Task: estimate the DD-r2SCANH result for diindium trisulfide (In₂S₃) in #167 (+1% biaxial strain in the (10-10) plane, other dimensions held).
Answer: calculated direct band gap 1.808 eV
In experiments on unstrained In2S3 (β, I41/amd), the smallest direct gap is 2.03 eV (300 K, optical).

Q: What does PBEsol+DMFT give for RuPSe in #14?
A: The maximum dynamically screened moment of a d shell in the paramagnetic state is 0.000 μB and the largest equal-time local magnetic moment of any d shell is 1.426 μB.

Q: What does GGA-PBEsol give for Li2PdO2 in Immm?
A: The volume is 10 Å³ per atom.
Experiment gives Li2PdO2 (Immm) a volume of 10.41 Å³/atom (diffraction).

Q: What does GGA-PBEsol give for ordered MgSe₀.₂₅Te₀.₇₅ in #121 (+1.6% biaxial strain in the (001) plane, other dimensions held)?
A: The static dielectric constant κ is 8.

Q: What does HSE give for TiNbAl6 in C2/m (remark: doubtful: it includes the strain energy of another functional's geometry)?
A: The formation energy is -0.5 eV atom⁻¹.

Q: What does PET-MAD-S 1.6 (machine-learned potential) give for InSrNaF₆ in #149?
A: The volume is 16 Å³ per atom.

Q: What does LDA give for CsGeSbI₆ in #149 (remark: doubtful: it relaxed to a cell whose proportions differ from the given one's by over 8%)?
A: The calculated electronic band gap is 2.0 eV.

Q: What does HSE give for Zn₃CuTe₄ in #215 (+2% biaxial strain in the (110) plane, other dimensions held)?
A: The calculated electronic band gap is 0.0 eV.